[LDA (VWN)] Bi2Se2Te, 2D sheet: calculated Eg (direct) = 1.082 eV
[PBEsol] Ge3Si3N8 (P-6), -3% biaxial strain parallel to (0001): calculated Eg (direct) = 3.432 eV
[HSE06@PBE] YGaN2 (I41/amd), keeping the YInN2 lattice: calculated Eg (direct) = 1.510 eV
[PBE] In8SeSTe6 (Cmm2), +3% strain along the [001] axis, no transverse cell relaxation: calculated Eg (direct) = 0.162 eV
[HSE06@PBE] β-GaSe (P63/mmc): calculated Eg (direct) = 1.585 eV [measured: smallest direct gap = 1.97 eV (powder, diffuse reflectance)]
[PBEsol] In2Al3N5 (R-3m), keeping the In2Sc3N5 lattice: calculated Eg (direct) = 0.903 eV
[PBE] Sr2Nb2O7 (Cmc21): calculated Eg (direct) = 2.810 eV [measured: band gap = 3.9 eV (layered perovskite)]
[WC] HfGeO4 (P-4m2): calculated Eg (direct) = 0.956 eV
[HSE06@PBE] KSnP (P63mc): calculated Eg (direct) = 1.389 eV
[GW (G0W0 from PBEsol)] hexagonal La2O3 (P-3m1), +0.75% biaxial strain in the (0001) plane: calculated Eg (direct) = 5.497 eV [measured: La2O3 (C-form, Ia-3): optical gap = 5.6 eV (film, onset of strong absorption, UV absorption edge)]
[r2SCAN] GeC3O8 (C2), +1% uniaxial strain along [100]: calculated Eg (direct) = 5.035 eV
[HSE06@PBE] Na2BaMgP2O8 (P-3), (0001) in-plane biaxial strain of -2.25%, no out-of-plane cell relaxation: calculated Eg (direct) = 7.384 eV
[PBE] Ge2SiN4 (Cc), at 4 GPa: calculated Eg (direct) = 2.939 eV
[HSE06] double perovskite Ba2ScNbO6: calculated Eg (direct) = 4.223 eV
[r2SCAN+rVV10] SrSnBr4 (P4/nmm), at 4 GPa: calculated Eg (direct) = 2.873 eV
[HSE06@PBE] spinel ZnAl2S4, +1.6% strain along the [110] axis, no transverse cell relaxation: calculated Eg (direct) = 3.301 eV